First-principles data

Q: What does GGA-PBE give for LaNdO3 in P3m1, #156 ((0001) biaxial strain, ε = +0.5%)?
A: The volume per atom is 16.1 Å^3/atom.

Q: What does GGA-PBE give for ordered Sc0.5In0.5N in P3m1, #156 ((0001) biaxial strain, ε = +2.4%)?
A: The E_strained − E_unstrained is 10.40 meV per atom and the average in-plane stress (σxx + σyy)/2 (tensile > 0) is 4.377 GPa.

Q: What does DFT-LDA give for AlBP2 in P-6m2, #187 (at p = 3 GPa)?
A: The near-Fermi-level density of states (DOS, window half-width ≈ 0.4 eV) is 0.288 states/eV per atom.

Task: estimate the GGA-PBE result for K2NiF4-type Ca2SiO4 in I4/mmm, #139.
Answer: unit cell dimension a 3.611 angstrom, c-axis lattice parameter 11.72 angstrom, ρ 3.743 g cm⁻³ and average nearest-neighbor distance 1.959 angstrom
Experimentally, it has a = 3.564, c = 11.66 Å (α_HP). Experimentally, Ca2SiO4 (belite) has a density of 3.28 g/cm³.

Q: What does GGA-PBEsol give for FeCo6Ni in Pm, #6?
A: The total magnetic moment per atom is 1.59 μ_B/atom.

Task: estimate the GGA-PBE result for HgPbSTe in R3m, #160.
Answer: computed lowest direct bandgap 0.402 eV

Task: estimate the GGA-PBE result for Cr2F5 in C2/c, #15 (NM calculation).
Answer: unit cell dimension a 7.290 angstrom, unit cell dimension b 7.448 angstrom, c-axis lattice parameter 7.320 angstrom, ρ 3.901 g cm⁻³ and average nearest-neighbor distance 1.896 angstrom
Experiment gives Cr2F5 (C2/c) a = 7.753, b = 7.523, c = 7.448 Å (2 K, neutron powder diffraction, on the paper's own axes).

Task: estimate the PBE+U result for Co4GaAlO7 in P63/mmc.
Answer: maximum spin magnetic moment on a single atom 2.670 μ_B